DFT results

## Ga₃O₇P in R3m
HSE06 hybrid DFT results
ΔHf: -2.11 eV per atom

## In₂S₅ in C2/m
r2SCAN+rVV10 results
shear elastic modulus: 18 GPa
Young's modulus E: 47 GPa

## spinel Co₂CuSe₄ in Fd3̄m
r2SCAN meta-GGA results
shear elastic modulus: 37 GPa
Young's modulus E: 100 GPa

## Nb₃InO₉ in P2₁
HSE06 hybrid DFT results
calculated lowest direct bandgap: 4.39 eV
calculated Eg^SOC: 4.25 eV

## Ga₃CuZr₂(010) surface in Cm
r2SCAN+rVV10 results
specific surface energy: 1.97 J/m2

## SrLi₂GeS₄ in I4̄2m
HSE06+D3 results
calculated band gap: 3.19 eV
lab value: band gap 3.75 eV (powder, optical absorption edge)

## double perovskite Sc₂MnNiO₆, neutral manganese monovacancy (V_{Mn}), Mn-rich
r2SCAN+U results
defect formation energy: 8.62 eV

## Pt₂Zr₄C in Fd3̄m
r2SCAN meta-GGA results
cell volume per atom: 17.8 A^3/atom

## Nb₄SnBa₆O₁₈ in R3̄m
r2SCAN+rVV10 results
total magnetic moment per atom: 0.00 μB/atom

## Bi2OSe2 in P4/nmm
G0W0 with the Wannier-Mott model (from r2SCAN) results
remark: with the binding by the Wannier-Mott model
calculated G0W0+BSE optical gap: 1.22 eV
lowest direct excitonic transition energy from G₀W₀ and the Bethe–Salpeter equation: 1.24 eV

## ZnSiBiSb in R3m
GGA-PBEsol results
shear elastic modulus: 11 GPa
Young's modulus E: 30 GPa

## K4MgBr6 in R-3c
HSE06 hybrid DFT results
calculated lowest direct bandgap: 5.36 eV

## LiInTeSe in I212121
r2SCAN+rVV10 results
ΔHf: -0.88 eV per atom

## BeCu₂GeTe₄ in I4̄2m
HSE06+D3 results
calculated band gap: 0.24 eV

## Cu2SnTe3 in Imm2
r2SCAN meta-GGA results
shear elastic modulus: 23 GPa
Young's modulus E: 60 GPa

## Pb₂Y₄C(001) surface in I4/mmm
r2SCAN meta-GGA results
ionization potential: 3.41 eV

## RhInO₃ perovskite
G0W0 with the Wannier-Mott model (from r2SCAN) results
remark: with the binding by the Wannier-Mott model
calculated G0W0+BSE optical gap: 1.41 eV
lowest direct excitonic transition energy from G₀W₀ and the Bethe–Salpeter equation: 1.41 eV

## ordered Mg₀.₅Hg₀.₂₅Zn₀.₂₅S in I4̄2m
r2SCANh results
ΔHf: -1.15 eV per atom

## Au₄Cu₃Mg in I4/mmm
r2SCAN meta-GGA results
ρ_calc: 13.73 g/cm3
E_hull (compound itself excluded from the hull): 30 meV/atom
cohesive energy: 3.58 eV per atom
density of states at the Fermi level: 0.28 per eV per atom

## BiTeSe in C2/m
r2SCAN+D4 results
ΔHf: -0.28 eV per atom

## ilmenite-type BiNaO₃
an optimally tuned hybrid (PBE-based) results
tuned short-range Fock exchange fraction α: 19.5 %
Wannier function spread (tuning orbital): 0.93 Å²

## RuNi₃Ge₂(130) surface in Pmc2₁, no spin
r2SCAN meta-GGA results
workfunction: 4.83 eV

## ordered Hf₀.₅Ti₀.₅B₂ in P6/mmm
RPA on RPBE's orbitals, for r2SCAN's lowest face results
E_surf (RPA): 3.36 J/m2

## PrFeGe3 in I4mm, (112) surface
r2SCAN meta-GGA results
specific surface energy: 1.02 J/m2

## Dy₂Ba₃O₆(102) surface in I4/mmm
r2SCAN meta-GGA results
specific surface energy: 0.78 J/m2

## Al₄Cu₃AgSe₈ in P1
r2SCAN+rVV10 results
ρ_calc: 4.88 g/cm3
E_hull (compound itself excluded from the hull): 6 meV/atom
cohesive energy: 3.98 eV per atom

## Be₂MgTe₃ in Cc
HSE06 hybrid DFT results
calculated lowest direct bandgap: 3.10 eV

## V₃AlO₉(100) surface in C2/c, on: cation, u: V 1.1
r2SCAN+U with 1.1 eV on V results
remark: with the H2O split
E_ads (H₂O, metal/metalloid ion site): -1.62 eV

## Au₂Ba₅O₈ in I4/mmm
r2SCAN meta-GGA results
cell volume per atom: 17.6 A^3/atom

## Pr2Zr3O8Cl2 in Pbcn, (110) surface
r2SCAN meta-GGA results
remark: 4f levels left out
ionization potential: 6.82 eV

## Sc₅Ge₂Te₂ in Cmce
GGA-PBEsol results
shear elastic modulus: 48 GPa
Young's modulus E: 121 GPa

## VSi₂ in Fddd
r2SCAN meta-GGA results
calculated band gap: 0.00 eV
lab value: VSi2 (P6222): band gap 0 eV (a metal, no gap)